In the lab, Ag(AsF6)F (Pnma) shows a volume of 14.36 Å³/atom (diffraction). Calculations on Ag(AsF6)F (space group P21/m, #11) with DFT (r2SCAN) yield an average volume per atom of 14.8 Å3/atom.
With DFT (r2SCAN), we obtain for Mn4BeAl3 (space group P4/mmm, #123) a net magnetic moment μ of 0.00 μB per atom.